[DFT-r2SCAN] Zr2TiO6 in P321: rigidity modulus = 82 GPa, Young's modulus = 216 GPa
[r²SCAN+rVV10] calcite-type AlBO3 in R-3c: rigidity modulus = 156 GPa, Young's modulus = 381 GPa
[DFT-r2SCAN] Sc6Ta3C6S2Br in P-3m1: rigidity modulus = 118 GPa, Young's modulus = 286 GPa
[r²SCAN+rVV10] ε-Cu3Sn in Pmmn: rigidity modulus = 48 GPa, Young's modulus = 128 GPa [measured: shear modulus 41.69 GPa (293 K, from Young's modulus and Poisson's ratio measured in compression), Young's modulus 108.3 GPa (293 K, static compression test)]
[DFT-r2SCAN] α-osmium tetraphosphide in P21/c: rigidity modulus = 125 GPa, Young's modulus = 303 GPa
[DFT-r2SCAN] LuHgHf2N2 in P63/mmc: rigidity modulus = 107 GPa, Young's modulus = 265 GPa
[r²SCAN+U] CoAs2O4 in P42/mbc: rigidity modulus = 27 GPa, Young's modulus = 71 GPa
[DFT-PBEsol] Li2Hf5B8 in P-3m1: rigidity modulus = 65 GPa, Young's modulus = 159 GPa
[DFT-r2SCAN] SrAl2C2 in Pnma: rigidity modulus = 97 GPa, Young's modulus = 231 GPa
[DFT-r2SCAN] Pr2O2(CN2) in P-3m1: rigidity modulus = 22 GPa, Young's modulus = 62 GPa
[DFT-r2SCAN] VNi12CuZn2 in P4/mmm: rigidity modulus = 92 GPa, Young's modulus = 241 GPa
[r²SCAN+rVV10] Ga10Se13 in R3: rigidity modulus = 17 GPa, Young's modulus = 42 GPa